## tetragonal YRhGa3Ge [I4/mmm]
DFT (r2SCAN) results
bulk elastic modulus: 91 GPa

## monoclinic Cu2ZnSiTe2Se2 [C2]
DFT (r2SCAN) results
bulk elastic modulus: 63 GPa

## rhombohedral Nb2Cr3Al [R-3m]
DFT (r2SCAN) results
bulk elastic modulus: 214 GPa

## Zr5Sb3As [P63/mcm]
r2SCAN+rVV10 results
bulk elastic modulus: 122 GPa

## Cs2AgInCl6 double perovskite [Fm-3m]
DFT (r2SCAN) results
bulk elastic modulus: 30 GPa

## rhombohedral Y2AsS [R-3m]
DFT (r2SCAN) results
bulk elastic modulus: 88 GPa

## tetragonal KFe2As2 [I4/mmm]
DFT (r2SCAN) results
bulk elastic modulus: 36 GPa
experiment: bulk modulus 40 GPa (tetragonal ThCr2Si2-type, powder, 300 K, high-pressure synchrotron XRD)

## orthorhombic Y2NiZn [Amm2]
DFT (r2SCAN) results
bulk elastic modulus: 68 GPa

## orthorhombic CsTmHgS3 [Cmcm]
r2SCAN+rVV10 results
bulk elastic modulus: 33 GPa

## Bi3ScO6 [R-3]
DFT (r2SCAN) results
bulk elastic modulus: 74 GPa

## Y11Ge10 [I4/mmm]
DFT (r2SCAN) results
bulk elastic modulus: 78 GPa

## orthorhombic La2NiSi [Amm2]
r2SCAN+rVV10 results
bulk elastic modulus: 63 GPa

## tetragonal ScTiN2 [P4/mmm]
DFT (r2SCAN) results
bulk elastic modulus: 251 GPa

## tetragonal La2InO2 [I4/mmm]
DFT (r2SCAN) results
bulk elastic modulus: 56 GPa

## monoclinic Rb5GdMo4O16 [P2/m]
r2SCAN+U results
bulk elastic modulus: 37 GPa

## monoclinic Mg5Pd2In4 [P21/c]
DFT (r2SCAN) results
bulk elastic modulus: 63 GPa